Calculated properties

[r2SCAN meta-GGA] orthorhombic LiLaPu2N4 in Cmcm, no. 63: maximum sphere-projected spin moment = 3.62 μ_B, splitting between spin-up and spin-down bands averaged over the top 1 eV of filled states = 0.005 eV, average spin splitting within 1 eV above the conduction band minimum = 0.008 eV, energy by which the best altermagnetic configuration is favored over the best non-altermagnetic one = 2.7 meV per magnetic atom
[r2SCAN meta-GGA] monoclinic Cr4Fe in C2/m, no. 12: maximum sphere-projected spin moment = 2.41 μ_B
[r2SCAN meta-GGA] orthorhombic Sr2Fe3O3Se2 in Pbam, no. 55: maximum sphere-projected spin moment = 3.19 μ_B, energy by which the best altermagnetic configuration is favored over the best non-altermagnetic one = -32 meV per magnetic atom; vs expt.: ordered moment = 3.47 μB (for Fe, 2 K, neutron powder diffraction)
[r2SCAN meta-GGA] monoclinic Nb4Fe2In5 in P2/m, no. 10: maximum sphere-projected spin moment = 2.02 μ_B